First-principles data

## NaAlGe [P4/nmm], (100) surface, 10.5 Å film
DFT-r2SCAN results
work function φ: 3.6 eV

## WSSe [R3m], sheet, 5 layers
PBE+D3(BJ) results
remark: doubtful
work function φ: 3.2 eV

## TiNbRu2 [#225], (110) slab, 4.4 Å slab
DFT-PBE results
work function φ: 4.3 eV

## Bi, slab cut parallel to the (11-20) plane, ca. 12 Å thick, outermost bismuth exchanged for indium
DFT-PBE results
work function φ: 3.7 eV

## Ni3S2 [R32], (0001) surface, 14.0 Å film
DFT-PBE results
work function φ: 5.2 eV

## CrB-type ZrNi, (001) slab, 6.1 Å slab
DFT-PBE results
work function φ: 3.8 eV

## Rh [#225], (111) slab, 10.9 Å slab
DFT-r2SCAN results
work function φ: 5.2 eV
lab value: work function = 5.46 eV (single crystal, (111) face, recommended value from a review of measurements)

## Zr2Ag, slab cut parallel to the (001) plane, ca. 12 Å thick, outermost zirconium exchanged for titanium
DFT-PBEsol results
work function φ: 4.0 eV

## Au4Ag [R-3m], (10-11) surface, 7.6 Å film
DFT-PBE results
work function φ: 5.0 eV

## Cd2AsBr [#160], two-dimensional crystal, 3-layer stack
LAK results
remark: doubtful
work function φ: 4.5 eV

## WReSe4 [#8], two-dimensional crystal, 2-layer stack
DFT-r2SCAN results
work function φ: 4.2 eV

## GeSb2Te4, neutral Te-on-Sb antisite (site 2 of 2) in a sheet, 28-atom cell
DFT-r2SCAN results
remark: doubtful
work function φ: 5.2 eV